compound; space group; case; functional; remark; result; experimental value
Li2CaAg2As2; R-3m; (10-11) surface, 11.2 Å film; r²SCAN; -; "average nearest-neighbor distance 2.618 angstrom; film thickness measured between the outermost atomic centers 10.37 angstrom; minimum atomic pair distance r_min 2.484 angstrom"; -
Nb₃W₄Mo₄(100) surface; C2/m; 14.3 Å slab; vdW-DF2; doubtful: it includes the strain energy of another functional's geometry; surface energy per unit area 2.75 J/m^2; -
B2 ScIr; Pm-3m; (110) surface, 11.3 Å film; SCAN+rVV10; doubtful: it includes the strain energy of another functional's geometry; surface energy per unit area 2.39 J/m^2; -
HfRuPtSi₂; I-4m2; neutral antisite ruthenium on the platinum sublattice (Ru_Pt), 45-atom supercell, referenced to the pure elements; r²SCAN+SOC; -; formation enthalpy 0.13 eV; -
CoAl₃; P6₃/mmc; -; HSE; -; DOS within ~0.2 eV of EF 0.142 states/eV per atom; -
W2IrPt; P4/mmm; (110) surface, 7.7 Å film; HSE12s; doubtful: it includes the strain energy of another functional's geometry; surface energy per unit area 3.38 J/m^2; -
La₆SbBi₅; C2/m; arsenic atom occupying a bismuth lattice site (As_Bi) (site 1 of 3), 1 in every 15 substituted; HSEsol; -; DOS within ~0.4 eV of EF 0.118 states/eV per atom; -
Mo₇Ag; P4/mmm; neutral molybdenum vacancy (V_Mo) (site 3 of 3), Mo-rich case, periodic cell with 32 atoms; GGA-PBEsol; -; formation enthalpy 2.96 eV; -
Zn₁₃AgTi₁₄O₄₂; R3; -; r²SCANh; -; "calculated largest eigenvalue gap in the neighborhood of the Fermi level 2.804 eV; calculated E_gap (HOMO-LUMO) 0.000 eV; highest spin magnetic moment among all atomic sites 0.439 μ_B"; -
MgHg₃Te₄(11-20) surface; R3m; 9.2 Å slab; GGA-PBEsol; -; surface energy per unit area 0.21 J/m^2; -
AgInSe₂ (silver indium selenide); R-3m; copper atom occupying an indium lattice site (Cu_In), 1 in every 7 substituted; PET-OMat-S (machine-learned potential); -; substitution energy E_sub 1.47 eV; -
SrGaSi; P-6m2; nickel atom occupying a gallium lattice site (Ni_Ga), 1 in every 8 substituted; SevenNet-l3i5 (machine-learned potential); -; substitution energy E_sub -0.26 eV; -
SrRu₂O₆; P-31m; iridium atom occupying a ruthenium lattice site (Ir_Ru), 1 in every 6 substituted; M08-HX; doubtful: the cells may be in different spin or electronic states, so their differences needn't come from the stated change; calculated largest eigenvalue gap in the neighborhood of the Fermi level 2.464 eV; undoped SrRu2O6 (P-31m): band gap = 0.4 eV (single crystal, 10 K, Ru L3 RIXS)
IrIn₂; I4/mcm; -; HSEsol; -; calculated band gap 0.00 eV; -
Pt₅In(010) surface; C2/m; 8.5 Å slab; r²SCAN; -; surface energy per unit area 2.01 J/m^2; -
Co₆HfZr₂Si₆; Fmmm; -; r²SCAN-L; doubtful: it includes the strain energy of another functional's geometry; heat of formation -0.71 eV per atom; -
In₂S₅; C2/m; -; r²SCAN+D3(BJ); -; average volume per atom 23.6 A^3/atom; -
Pt₃TeS₅; Cm; -; rev-vdW-DF2; -; heat of formation -0.44 eV per atom; -
BaAu₂GeSn; P4/nmm; neutral barium vacancy (V_Ba), 30-atom supercell, referenced to the pure elements; GGA-PBEsol; -; formation enthalpy 3.81 eV; -
PtPd₆Cu; Fm-3m; -; r²SCAN; -; lattice parameter a 7.768 angstrom; -
TiSn₃S₆Se₂; P-3m1; neutral sulfur vacancy (V_S) (site 1 of 3), periodic cell with 36 atoms; optB88-vdW; doubtful: the cells may differ in a second way, such as a distortion that only some of them made, so their differences needn't come from the stated change; "calculated largest eigenvalue gap in the neighborhood of the Fermi level 0.494 eV; calculated E_gap (HOMO-LUMO) 0.494 eV"; -
CdZnSeTe(010) surface; Cc; 12.9 Å slab; HSE; -; "average nearest-neighbor distance 2.547 angstrom; film thickness measured between the outermost atomic centers 11.58 angstrom; minimum atomic pair distance r_min 2.418 angstrom"; -
Cd₃ZnS₃Te; P1; indium atom occupying a cadmium lattice site (In_Cd) (site 2 of 6), 1 in every 12 substituted; r²SCAN; -; "lattice parameter a 4.198 angstrom; unit cell dimension b 9.378 angstrom; lattice constant c 11.14 angstrom; avg. dopant–NN distance (4 neighbors) 2.726 angstrom; per-atom volume change ΔV/V0 1.079 %"; -
Sc₆AsS₅(010) surface; C2/m; 16.5 Å slab; r²SCAN; -; "average nearest-neighbor distance 2.569 angstrom; film thickness measured between the outermost atomic centers 15.01 angstrom; minimum atomic pair distance r_min 2.450 angstrom"; -
rocksaline MgWN₂; -; -; HSE; -; calculated band gap 1.62 eV; -
Hf₃NiSi₃; C2/m; -; GGA-PBEsol; -; DOS within ~0.4 eV of EF 0.439 states/eV per atom; -
Ta₂Nb₇; C2/m; -; HISS; -; DOS within ~0.2 eV of EF 1.128 states/eV per atom; -
SrNi₂Sb₂; P4/nmm; -; HSE; -; DOS within ~0.2 eV of EF 0.461 states/eV per atom; -
ZrTi₃Te₈; R-3m; 2D slab, 3L; r²SCAN; -; work function 4.99 eV; -
Sr₂La₂O₅(001) surface; Cmce; 10.2 Å slab; SOGGA; -; electron affinity 1.30 eV; -
WMoSSe₃; P2₁/m; 2D slab, 1-layer-thick film; HSE06@PBE; doubtful; electron affinity 3.57 eV; -
Na3H2I; Immm; (010) surface, 9.4 Å film; r²SCAN; -; IP 5.12 eV; -